First-principles data

compound & space group & case & lab value & theory & remark & volume per atom [Å³ per atom] \\
\hline
Co2NiIrAl4 & Pmm2, orthorhombic & - & - & PBEsol & - & 12.0 \\
Ca2Pd3AgGa4 & P-4m2, tetragonal & -0.5% (001) biaxial strain & - & r2SCAN & - & 19.1 \\
Hf4Ag3PdCu4 & Pmm2 & - & - & PET-MAD-S 1.6 (machine-learned potential) & - & 16.6 \\
Fe5Ir & Amm2 & - & - & PBEsol & doubtful & 10.8 \\
KInBr3 & R3, rhombohedral & - & - & HSE06 & - & 37.6 \\
ZrW4Se10 & P-3m1, trigonal & - & - & rVV10 & - & 22.1 \\
LaNi2Sb2 & I4/mmm, tetragonal & - & - & SevenNet-0 (machine-learned potential) & - & 20.9 \\
RbCrS2O8 & P-3, trigonal & - & - & r2SCAN & - & 13.8 \\
Ni6Al5Ge & Cmmm & - & - & PBEsol & - & 11.8 \\
KGdTe2 & R-3m, rhombohedral & - & volume 35.66 Å³/atom (diffraction) & r2SCAN & - & 36.3 \\
Li2MgBr4 & Cmmm, orthorhombic & +0.8% [010] uniaxial strain & - & LDA & - & 21.6 \\
WNi7 & P-6m2, hexagonal & +1.5% [1-100] uniaxial strain & - & PBEsol & - & 11.0 \\
SnGe4Si7 & Cm & -3% biaxial strain in the (010) plane & - & PBEsol & - & 21.0 \\
In3Al2N4Sb & R3m, rhombohedral & at a pressure of 4.5 GPa & - & PBEsol & - & 15.8 \\
CHP5O3 & Cc, monoclinic & - & - & HSE06+D3 & - & 14.3 \\
C6H8I4Hg2N2 & P-1, triclinic & at a pressure of 8 GPa & - & r2SCAN+D3(BJ) & - & 13.2 \\
Sn2HgZnS4 & R3m, rhombohedral & - & - & PBEsol & - & 26.3 \\
B5AlP5As & P3m1, trigonal & +1.5% [11-20] uniaxial strain & - & PET-OMat-S (machine-learned potential) & - & 13.5 \\
wurtzite CdS & - & -0.5% [1-100] uniaxial strain & unstrained CdS (P63mc): volume 25.12 Å³/atom (diffraction) & r2SCAN & - & 25.4 \\
RuAgP & F-43m, cubic & - & - & r2SCAN & - & 15.4 \\
Pb4STe3 & R-3m & -3% biaxial strain in the (0001) plane & - & PET-MAD-S 1.6 (machine-learned potential) & - & 32.0 \\
Eu3HgSTe3 & R3m & - & - & CHGNet 0.3.0 (machine-learned potential) & - & 31.3 \\
Ni3Pd3InSn & Pm, monoclinic & +1% (010) biaxial strain & - & MACE-MPA-0 (machine-learned potential) & - & 15.0 \\
C10H6Se2 & P-1, triclinic & at a pressure of 0.5 GPa & C10H6Se2 (P-1) at ambient pressure: volume 12.25 Å³/atom (298 K, diffraction) & rVV10 & - & 11.3 \\